In the lab, MoSi2 (I4/mmm) shows a formation enthalpy of -131.4 kJ/mol, or -0.454 eV/atom (298 K). According to r2SCAN+rVV10, β-MoSi2 (space group P6222) (remark: doubtful: it includes the strain energy of another functional's geometry) has a ΔEf of -0.46 eV/atom. According to PBE+D3(BJ), HfNI (hafnium nitride iodide) (space group R-3m, rhombohedral) has a mean atomic volume of 20.2 Å³/atom. Experiment gives Ge2SSe (alloy, Pnma) an ionisation energy of 5.6 eV (XPS). At the GGA-PBEsol level, an isolated sheet of Ge2SSe (space group Pmc21, orthorhombic) (1 layer) shows an E_vac − E_VBM of 4.75 eV. At the GGA-PBEsol level, Ca2Si2As2PBr3 (space group Cm, monoclinic) (remark: doubtful: the cell and its end members may not have kept one structure) shows an E_mix (ref. Ca2Si2As3Br3 and Ca2Si2P3Br3, both Cm) of 0.571 meV per atom.